SCAN+rVV10 predicts that monoclinic GaSc3SeTe5 (space group Pm) has an electronic density of states near the Fermi level (within about 0.2 eV) of 0.093 states/eV per atom.
vdW-DF-cx gives SeO2 (space group P42/mbc) a calculated E_g (direct) of 3.897 eV.
SOGGA predicts that hexagonal zirconium platinum germanide (ZrPtGe) (space group P63mc) has an atomic volume of 17.3 Å³/atom. As measured, ZrPtGe (Pnma) has a volume of 16.91 Å³/atom (295 K, diffraction).
GGA-PBEsol predicts that orthorhombic cadmium mercury telluride (CdHg3Te4) (space group Amm2) has an atomic volume of 36.5 Å³/atom.
r²SCAN gives tetragonal Ta-Ni-Cu compound TaNi2Cu (space group I-4m2) (in the ZrNi2Cu lattice) a direction-averaged resistivity scaling figure of merit (ρ_0λ) of 14.11 10⁻¹⁶ Ω m², a ρ_0λ within the basal plane of 10.74 10⁻¹⁶ Ω m² and a ρ × λ parallel to the c axis of 37.87 10⁻¹⁶ Ω m².
r²SCAN predicts that orthorhombic Sc2S2Te (space group Immm) ((100)-plane biaxial strain: +3%) has a maximum distance from S to its first-shell neighbors of 2.651 Å and an out-of-plane strain ε_⊥ for the (100) orientation of -1.492 %.
GGA-PBEsol predicts that rhombohedral In3Al2P2Bi3 (space group R3m) has a minimum optical phonon frequency ω_min at the Γ point (imaginary modes negative) of 18.11 cm^-1.
SevenNet-l3i5 (machine-learned potential) predicts that tetragonal gold silver tin antimonide (Au2Ag2SnSb) (space group I4mm) (in the Au2Cu2SnSb lattice) has a minimum optical phonon frequency ω_min at the Γ point (imaginary modes negative) of 48.34 cm^-1.
HSE gives Mo5Ir (space group Cmmm) an electronic density of states near the Fermi level (within about 0.2 eV) of 0.737 states/eV per atom.
PET-OMAD-S (machine-learned potential) predicts that Ga2Te5 (space group I4/m) has an atomic volume of 30.0 Å³/atom.
HSE gives monoclinic ZnSeF (space group C2) ((001)-plane biaxial strain: +2.4%) a calculated E_g (direct) of 2.902 eV, a strain energy per atom of 4.120 meV per atom and an average in-plane normal stress (+ tensile, − compressive) of 1.176 GPa.
r²SCAN gives hexagonal K4Na2PBi (space group P-6m2) an atomic volume of 34.9 Å³/atom.
r²SCAN gives AlB2N3 (space group P3m1) (-0.5% uniaxial strain along [11-20]) an atomic volume of 7.4 Å³/atom.
GGA-PBEsol gives orthorhombic Zr-Ag-Zn compound Zr2AgZn (space group Pmm2) an atomic volume of 18.5 Å³/atom.
LDA gives cubic Ba2CuSeO6 (space group Fm-3m) a magnetization M of 0.00 μB/atom.
r²SCAN+D3(BJ)-ATM gives monoclinic copper cadmium aluminum sulfide (CuCdAlS3) (space group Cm) an atomic volume of 20.2 Å³/atom.